{"formula": "zircon-type LuVO4", "sg": "I41/amd", "case": "+2.4% biaxial strain in the (001) plane, other dimensions held", "xc": "DFT-HSE06", "theoretical energy band gap [eV]": 4.58, "measured": "unstrained LuVO4 (I41/amd): band gap = 3.87 eV (luminescence excitation spectra)"}
{"formula": "GeHfO8Si2", "sg": "Cmm2, No. 35", "xc": "DD-r²SCANH", "theoretical energy band gap [eV]": 5.94}
{"formula": "GaLuNa2S4", "sg": "I-4, No. 82", "case": "on the lattice of LuAg2GaS4", "xc": "SCAN", "theoretical energy band gap [eV]": 3.36}
{"formula": "BaSiO3", "sg": "R-3m", "case": "-4.5% uniaxial strain along [1-100]", "xc": "DFT-PBEsol", "theoretical energy band gap [eV]": 3.89}
{"formula": "AsMoPTa", "sg": "Imm2, No. 44", "case": "on the lattice of TaNbAsP", "xc": "DFT-PBEsol", "theoretical energy band gap [eV]": 0.00}
{"formula": "Au6NbS8Ta", "sg": "P-4m2, No. 115", "xc": "BLYP", "theoretical energy band gap [eV]": 0.41}
{"formula": "Na2AcYTe4", "sg": "P2/m", "xc": "DD-RSH-CAM", "theoretical energy band gap [eV]": 2.44}
{"formula": "CdPbSeSn2Te3", "sg": "Pmmm, No. 47", "xc": "DFT-HSE06", "theoretical energy band gap [eV]": 0.00}
{"formula": "CaCo2PSi", "sg": "Fmm2, No. 42", "xc": "DFT-PBEsol", "theoretical energy band gap [eV]": 0.00}
{"formula": "Ca4MgTe5", "sg": "Immm, No. 71", "xc": "DFT-HSE06", "theoretical energy band gap [eV]": 2.39}
{"formula": "ordered Mg0.5Zn0.5Te", "sg": "P-4m2, No. 115", "case": "-2.4% uniaxial strain along [001]", "xc": "DFT-r2SCAN", "theoretical energy band gap [eV]": 2.03}
{"formula": "ditantalum pentoxide", "sg": "Pmmn, No. 59", "case": "-1.6% biaxial strain in the (100) plane", "xc": "DFT-r2SCAN", "theoretical energy band gap [eV]": 2.67, "measured": "unstrained Ta2O5 (phase not stated): band gap = 4.0 eV (approximate)"}
{"formula": "AgAl2CuSe4", "sg": "I-42m, No. 121", "xc": "DFT-HSE06", "theoretical energy band gap [eV]": 1.78}
{"formula": "ordered Sr0.25Ca0.75O", "sg": "Pm-3m, No. 221", "case": "+1% biaxial strain in the (001) plane", "xc": "vdW-DF-C09", "theoretical energy band gap [eV]": 3.19}
{"formula": "Mo2Si", "sg": "I4/mcm", "case": "+1.8% shear strain between [100] and [001]", "xc": "DFT (LDA)", "theoretical energy band gap [eV]": 0.00}
{"formula": "CoPb2I6", "sg": "C2/m", "xc": "DFT-HSE06", "theoretical energy band gap [eV]": 2.29}
{"formula": "AsIn5PSb3", "sg": "Imm2, No. 44", "xc": "PBE0", "theoretical energy band gap [eV]": 0.75}
{"formula": "BaMg2O3", "sg": "Immm, No. 71", "case": "+1.6% biaxial strain in the (100) plane", "xc": "DFT-r2SCAN", "theoretical energy band gap [eV]": 3.70}
{"formula": "AuGe2P4Si", "sg": "Fmm2, No. 42", "xc": "DFT-PBEsol", "theoretical energy band gap [eV]": 0.00}
{"formula": "AgTbTe2", "sg": "P-421m, No. 113", "case": "at 1 GPa", "xc": "DFT-HSE06", "remark": "doubtful: the cells may be in different spin or electronic states, so their differences needn't come from the stated change", "theoretical energy band gap [eV]": 1.56}
{"formula": "AsCa2Ge4P3", "sg": "Pm, No. 6", "xc": "DFT (LDA)", "theoretical energy band gap [eV]": 0.00}
{"formula": "CuLaO3", "sg": "R-3c, No. 167", "xc": "rMGGAC", "theoretical energy band gap [eV]": 0.00}
{"formula": "NaH4WNS4", "sg": "I-4", "xc": "HSE06+D3", "theoretical energy band gap [eV]": 2.74}
{"formula": "HfTiNb8", "sg": "Cmmm", "xc": "HSE03", "theoretical energy band gap [eV]": 0.00}
{"formula": "Bi4Al3GaO12", "sg": "P-1", "xc": "DFT-HSE06", "theoretical energy band gap [eV]": 3.66}
{"formula": "CaZnAgGa", "sg": "F-43m", "xc": "MS2", "theoretical energy band gap [eV]": 0.00}
{"formula": "PdPtTi6", "sg": "Pm-3, No. 200", "xc": "SCAN", "theoretical energy band gap [eV]": 0.00}
{"formula": "CrMn2Ru", "sg": "Fm-3m, No. 225", "xc": "PBEsol+SOC", "remark": "doubtful", "theoretical energy band gap [eV]": 0.00}
{"formula": "HgS2Se2Zn3", "sg": "Pm, No. 6", "case": "+1% uniaxial strain along [100]", "xc": "GLLB-SC", "theoretical energy band gap [eV]": 1.62}
{"formula": "2Ha-tantalum(IV) selenide", "case": "-0.8% uniaxial strain along [1-100]", "xc": "HSE06+D3(BJ)", "theoretical energy band gap [eV]": 0.00, "measured": "unstrained TaSe2 (P63/mmc): band gap = 0 eV (a metal, no gap)"}
{"formula": "CaO8P2Sn", "sg": "C2/m, No. 12", "xc": "DFT-r2SCAN", "theoretical energy band gap [eV]": 4.36}
{"formula": "Cd2Hg2S2SeTe", "sg": "Pm, No. 6", "xc": "SCAN", "theoretical energy band gap [eV]": 0.00}